formula & space group & method & remark & volume [Å³ per atom] & measured \\
\hline
ScSbCr$_2$O$_6$ & #146 & HISS & not the ground state & 11 & - \\
TiAu & P4/mmm & MACE-MPA-0 (machine-learned potential) & - & 17 & TiAu (Pm-3m): volume = 17.23 Å³/atom (diffraction) \\
Co$_2$IrNb & #123 & DFT-PBEsol & - & 13 & - \\
GaMn$_2$Ti & #225 & MACE-MPA-0 (machine-learned potential) & - & 14 & - \\